Within PET-OMat-S (machine-learned potential), tetragonal Fe2 In1 Y3 (space group P4/mmm, No. 123) (remark: without LO-TO splitting) is found to have a top zone-centre optical mode of 159 cm⁻¹.
Within DFT-LDA, triclinic K2 O8 S1 Se1 (space group P1, No. 1) (remark: doubtful: it includes the strain energy of another functional's geometry) is found to have a formation energy referenced to the P-1 phases of KSO4 and KSeO4 of 2.901 meV/atom.
Within HSE06 hybrid DFT, rhombohedral Ba1 F6 Ge1 (space group R-3, No. 148) is found to have an elastic stiffness c33 of 21.14 GPa, an elastic stiffness c44 of 13.03 GPa, a Poisson's ratio (Voigt–Reuss–Hill average) of -0.225, a longitudinal sound speed in the polycrystalline material of 1.847 km s⁻¹, a transverse elastic wave velocity in the polycrystal of 1.421 km s⁻¹ and a θ_D^el of 171.0 K.
Within HISS, trigonal Au2 Cr1 O2 (space group P-3m1, No. 164) (+1% biaxial strain in (0001), no Poisson relaxation) is found to have a computed E_g of 0.00 eV.
Within r2SCAN meta-GGA, tetragonal Au2 Os3 Ru1 Sc6 (space group I4mm, No. 107) is found to have a density of states within about 0.4 eV of the Fermi energy of 0.399 states/eV per atom, a highest zone-center phonon frequency of the computed cell of 329.0 cm⁻¹ and a formation energy referenced to the P4/mmm phases of Sc3Ru2Au and Sc3Os2Au of -1.681 meV/atom.
Hf2RhNi (space group P4/mmm) was studied in MS-PBEl, where its computed E_g equals 0.00 eV.
hexagonal Br6 Mg2 Sr1 (space group P-62m, No. 189) was studied in r2SCAN meta-GGA, where its formation energy from the elements equals -1.80 eV atom⁻¹.
tetragonal Ag1 Au1 Cu1 P1 Se4 (space group I-4, No. 82) was studied in MACE-MPA-0 (machine-learned potential), where its volume per atom equals 23.8 Å^3/atom.
Within r2SCAN+D3(BJ), orthorhombic Ca6 Hf1 S3 Se5 (space group Fmm2, No. 42) is found to have a formation energy from the elements of -2.27 eV atom⁻¹.
tetragonal ordered CsMgP0.5Sb0.5 (space group P4mm, No. 99) was studied in PET-MAD-S 1.6 (machine-learned potential), where its formation energy from the elements equals -0.75 eV atom⁻¹.
trigonal Br3 Cs1 Rb2 (space group P-3m1, No. 164) was studied in DFT-LDA, where its elastic stiffness c13 equals 16.47 GPa, its elastic stiffness c33 equals 22.97 GPa, its elastic stiffness c44 equals 15.15 GPa, its Poisson's ratio (Voigt–Reuss–Hill average) equals 0.321, its longitudinal sound speed in the polycrystalline material equals 2.727 km s⁻¹ and its transverse elastic wave velocity in the polycrystal equals 1.400 km s⁻¹.
Na4Cu2PSb (space group Amm2) was studied in DFT-LDA (remark: doubtful: it includes the strain energy of another functional's geometry), where its formation energy from the elements equals -0.31 eV atom⁻¹.
Within GGA-PBEsol, cubic Br6 Na2 Zr1 (space group Fm-3m, No. 225) is found to have a wavenumber of the lowest-lying optical phonon at the Brillouin zone centre (negative if imaginary) of -72.99 cm⁻¹, a mean high-frequency relative permittivity of 3.901, a static refractive index n(0) averaged over directions of 1.975 and a signed birefringence (n_ε − n_ω) of 0.000.
Within optB88-vdW, trigonal Mo1 Pt2 Se4 Te2 (space group P-3m1, No. 164) (remark: doubtful: it includes the strain energy of another functional's geometry) is found to have a formation energy from the elements of -0.29 eV atom⁻¹.
gamma-CsPbI3 (space group Pnma) (-2.4% uniaxial strain along [100], other dimensions held) was studied in r2SCAN0, where its computed direct band gap equals 4.183 eV.
Within r2SCAN meta-GGA, monoclinic Be1 Cd1 Hg1 Te3 (space group Cm, No. 8) (remark: without LO-TO splitting) is found to have a top zone-centre optical mode of 431 cm⁻¹.
Within GGA-PBEsol, monoclinic Ag2 C1 O3 (space group P21/m, No. 11) (under an applied pressure of 10 GPa) is found to have a volume per atom of 10.8 Å^3/atom. In the lab, Ag2 C1 O3 (P21/m) at ambient pressure shows a volume of 12.57 Å³/atom (diffraction).
trigonal ordered Hf0.6Zr0.4S1.2Se0.8 (space group P3m1, No. 156) (under an applied pressure of 1 GPa) was studied in HSE06+D3(BJ), where its computed direct band gap equals 1.370 eV.
Within GGA-PBEsol, tetragonal Ge1 Nb1 Ta1 (space group I4mm, No. 107) is found to have a wavenumber of the lowest-lying optical phonon at the Brillouin zone centre (negative if imaginary) of 169.8 cm⁻¹, a phonon resistivity ρ_ph perpendicular to c at room temperature of 29.18 uOhm cm, a phonon-limited electrical resistivity ρ_c at room temperature of 15.75 uOhm cm, an electron-phonon coupling strength λ of 0.428 and a 300 K electron mean free path of 5.669 nm.
rhombohedral Co3 Pt1 Sc2 (space group R-3m, No. 166) was studied in GGA-PBEsol, where its wavenumber of the lowest-lying optical phonon at the Brillouin zone centre (negative if imaginary) equals 105.1 cm⁻¹.
Within SevenNet-0 (machine-learned potential), CsLaHgBr6 (space group P312) (at 1 GPa) is found to have a volume per atom of 40.6 Å^3/atom.
Within mBEEF, cubic F1 Na3 Te1 (space group Pm-3m, No. 221) ((001) plane strained biaxially by -0.8%) is found to have a volume per atom of 19.8 Å^3/atom.
Within GGA-PBEsol, tetragonal As1 Be1 Li1 (space group P4/nmm, No. 129) ((100) plane strained biaxially by -1.5%) is found to have a wavenumber of the lowest-lying optical phonon at the Brillouin zone centre (negative if imaginary) of 112.3 cm⁻¹, a mean phonon thermal conductivity κ_ph at a temperature of 300 K of 12.30 W/m·K, a κ_lat ⊥ c at room temperature of 14.81 W/m·K, a κ_L,c(300 K) of 7.290 W/m·K and an isotropic average of the lattice thermal conductivity tensor at room temperature in the absence of isotopic disorder of 12.33 W/m·K.
monoclinic As1 Cl1 Se1 (space group P21/m, No. 11) was studied in DFT-LDA, where its wavenumber of the lowest-lying optical phonon at the Brillouin zone centre (negative if imaginary) equals 69.19 cm⁻¹.
Na2InGaSe4 (space group I-4) was studied in DFT-LDA (remark: without LO-TO splitting), where its top zone-centre optical mode equals 257 cm⁻¹.
InAl3Sb4 (space group P-43m) (at 1 GPa) was studied in WC, where its computed E_g equals 0.83 eV.
Within HSE12s+SOC, Cs2KNaOAt2 (space group Immm) is found to have a B_0 of 11 GPa.
Within GGA-PBEsol, BaTiP2O8 (space group P-3m1) is found to have a B_0 of 78 GPa.
tetragonal ordered Cd0.5Zn0.5SnAs2 (space group I-4, No. 82) (under an applied pressure of 1.5 GPa) was studied in MACE-MPA-0 (machine-learned potential) (remark: without LO-TO splitting), where its top zone-centre optical mode equals 228 cm⁻¹.
Within GGA-PBEsol, orthorhombic C2 Co1 Cr2 Fe3 Ga2 (space group Fmmm, No. 69) is found to have a volume per atom of 10.5 Å^3/atom.
Within GGA-PBEsol, rhombohedral ordered Cd0.25Zn0.75O (space group R-3m, No. 166) (remark: without LO-TO splitting) is found to have a top zone-centre optical mode of 502 cm⁻¹.
rhombohedral Ca1 Ni4 O8 (space group R-3m, No. 166) (-1.5% [0001] uniaxial strain, lateral dimensions fixed) was studied in v2-sregTM, where its density of states within about 0.4 eV of the Fermi energy equals 0.433 states/eV per atom, its spin polarization near the Fermi level equals 26.52 % and its largest single-site spin moment (m_max) equals 1.530 μ_B.